Calculated properties

| crystal | space group | case | theory | bulk modulus [GPa] | experimental value |
|---|---|---|---|---|---|
| TiRu$_{2}$ | Cmmm | - | DFT-PBEsol | 246 | - |
| scheelite-type CaMoO$_{4}$ | I4$_{1}$/a | - | DFT-PBEsol | 82 | bulk modulus = 81 GPa (powellite, single crystal, 298 K, adiabatic) |
| Nb$_{2}$Hf$_{2}$C$_{3}$ | I4/mmm | - | DFT-PBEsol | 238 | - |
| HfSiC2 | P3m1 | - | DFT-PBEsol | 173 | - |
| half-Heusler LiCdN | F-43m | - | DFT-PBEsol | 98 | - |
| matlockite-type SrFBr | P4/nmm | - | DFT-PBEsol | 46 | bulk modulus = 52 GPa |
| CdCSe$_{3}$ | R-3c | - | DFT-PBEsol | 46 | - |
| InScN$_{2}$ | P3m1 | - | DFT-PBEsol | 139 | - |
| TiCu$_{2}$Ga | Fm-3m | - | DFT-PBEsol | 151 | - |
| delafossite AgInO2 | R-3m | +3% biaxial strain in the (0001) plane | DFT-PBEsol | 107 | - |
| Co$_{2}$ZrSi$_{2}$ | I4/mmm | pressurized to 20 GPa | PET-OMAD-S (machine-learned potential) | 269 | - |
| TiMo$_{3}$ | P2/m | - | DFT-PBEsol | 235 | - |